Formula; Space group; Case; Theory; Remark; V/N [Å^3/atom]; experimental value
LaNbS4; Cm; -; PBE+D3(BJ); -; 22.5; -
In3SbBi2; P3m1; -; PET-OMAD-S (machine-learned potential); -; 36.8; -
La5N4As; C2/m; -; PBE+D3; -; 20.8; -
CoIr2Ru3; C2/m; (100)-plane biaxial strain: -0.5%; DFT-PBEsol; -; 13.0; -
Ge4Si; Imma; (010)-plane biaxial strain: -1.5%; PET-MAD-S 1.6 (machine-learned potential); -; 21.9; -
defect chalcopyrite zinc indium selenide; -; -; PET-MAD-S 1.6+D3(BJ) (machine-learned potential); -; 26.7; volume = 26.60 Å³/atom (diffraction)
ZrHfO4; I41/a; -; DFT-PBEsol; -; 10.9; -
h-boron nitride; -; -; r²SCAN+rVV10; -; 8.9; volume = 9.04 Å³/atom (diffraction)
SnHf2SiO8; I-4m2; (001)-plane biaxial strain: +3%; DFT-PBE; -; 12.6; -
SnSi5; Imm2; pressure: 0.5 GPa; DFT-PBEsol; -; 22.0; -
Ga6AsN5; P31m; (0001)-plane biaxial strain: -1.2%; DFT-PBEsol; -; 12.6; -
AgAsSe2; R-3m; -; SevenNet-l3i5 (machine-learned potential); -; 22.0; volume = 22.54 Å³/atom (diffraction)
lanthanum disilicate; Fd-3m; uniaxial [001] strain of -0.8%; MACE-MPA-0+D3(BJ) (machine-learned potential); -; 11.2; unstrained La2Si2O7 (P-1): volume = 13.17 Å³/atom (diffraction)
Si5Ge3; P-43m; -; GFN1-xTB (tight binding); -; 22.8; -
W2Al; Fmmm; -; DFT-PBEsol; -; 15.3; -
PbB2CGe; Ima2; pressure: 6 GPa; MACE-MPA-0 (machine-learned potential); -; 14.3; -
Al2Zr5C3; R-3m; uniaxial [0001] strain of -1.6%; DFT-PBEsol; -; 16.0; -
InPbTe; R-3m; at 4.5 GPa; rev-vdW-DF2; -; 33.5; -
PbHgS2; R3m; -; DFT (LDA); -; 28.8; -
PVO4; Cmmm; -; SevenNet-0 (machine-learned potential); not the ground state; 9.2; PVO4 (Cmcm): volume = 10.65 Å³/atom (diffraction)
TaP; P-6m2; -; DFT-PBE; -; 16.0; -
titanium orthosilicate; P21/c; -; DFT-PBEsol; -; 9.0; -
Fe5Co3B4; Cm; -1.6% biaxial strain in the (010) plane; DFT (LDA); -; 8.1; -
antifluorite Mg2Sn; Fm-3m; -; DFT (LDA); -; 25.1; volume = 25.73 Å³/atom (diffraction)
Al2Ga2Se3S; P3m1; pressure: 3 GPa; DFT (LDA); -; 21.4; -
Hf3Si3N8; C2; at 10 GPa; DFT (r2SCAN); -; 11.0; -
thortveitite-type Mg2As2O7; C2/m; -; PET-MAD-S 1.6 (machine-learned potential); -; 11.8; volume = 11.77 Å³/atom (diffraction)
Heusler GaFeCo2; -; -; MACE-MPA-0 (machine-learned potential); -; 11.8; volume = 11.80 Å³/atom (diffraction)
AlBe3; P-6m2; -; DFT-PBEsol; -; 10.8; -
GeSi3; P3m1; +1% biaxial strain in the (10-10) plane; Tersoff (force field); -; 20.9; -
CuNa2LiSe2; P-6m2; (0001)-plane biaxial strain: -1%; PW91; -; 20.5; -
SnGe2Te3; P3m1; -; DFT (LDA); -; 27.7; -